Simulation summary

TeSe5 (P1, triclinic), neutral tellurium self-interstitial, 30-atom cell, Te-rich; r2SCAN (remark: doubtful: it includes the strain energy of another functional's geometry); defect formation energy: 2.82 eV
Ta3BaO6 (R3m, rhombohedral); r2SCAN; density of states within about 0.4 eV of the Fermi level: 0.328 states/eV per atom
AlNi4La (P-6m2, hexagonal); PET-OMat-S (machine-learned potential); volume: 14.9 Å³ per atom
Cd3SSe2 (Cm, monoclinic), neutral missing cadmium atom (site 4 of 6), 36-atom cell, from the pure elements; MACE-MPA-0+D3(BJ) (machine-learned potential); defect formation energy: 2.19 eV
PbAl2CaSi (P3m1, trigonal); PBEsol; calculated band gap: 0.00 eV
CrVP2Se8 (C2, monoclinic); rVV10; lattice constant a: 11.74 Å; lattice constant b: 7.704 Å; lattice constant c: 6.408 Å; density: 4.564 g/cm³; mean distance to the nearest neighbour: 2.314 Å; β of the conventional cell: 91.13 °
Ga2CdGeN4 (I-4, tetragonal), silver replacing cadmium, under +1.5% of biaxial strain in the (001) plane, 1 in 4; AM05; calculated widest gap near the Fermi level: 0.619 eV; calculated gap between filled and empty levels: 0.000 eV
WNbTaSe6 (Cm, monoclinic); PBE+D3(BJ); mean distance from Se to its 3 nearest neighbours: 2.575 Å
Au4Cr(110) (I4/m, tetragonal), 13.8 Å film; PBEsol (remark: doubtful: it includes the strain energy of another functional's geometry); surface energy: 1.36 J/m²
AlGa2P2As (P3m1, trigonal), neutral phosphorus on the aluminum site, 24-atom cell, from the pure elements; PBEsol (remark: doubtful); defect formation energy: 2.51 eV
gallium(II) sulfide (R-3m, rhombohedral); HSE06@PBE (remark: doubtful: the step to a band edge, which was taken from another method's bands, may not hold here); calculated smallest direct gap: 2.350 eV [experiment: GaS (3-layer polytype, R-3m): band gap 2.55 eV (film, room-temperature photoluminescence)]
titanium monosilicide (Cmmm, orthorhombic), neutral missing silicon atom, 32-atom cell; r2SCAN; mean outward shift of the defect site's first shell of neighbours: -0.008 Å; largest shift of a host atom: 0.053 Å
Al2PAs (Cm, monoclinic), tin replacing arsenic (site 3 of 3), 16.7% Sn; LDA; calculated gap between filled and empty levels: 0.000 eV
GeSiSO3 (P1, triclinic); MACE-MPA-0 (machine-learned potential); volume: 17.5 Å³ per atom
MoWGe2Si2(100) (C2/m, monoclinic), 16.0 Å film; optB86b-vdW (remark: doubtful: it includes the strain energy of another functional's geometry); surface energy: 2.13 J/m²
Sn7La3 (Cmmm, orthorhombic); LDA; calculated band gap: 0.00 eV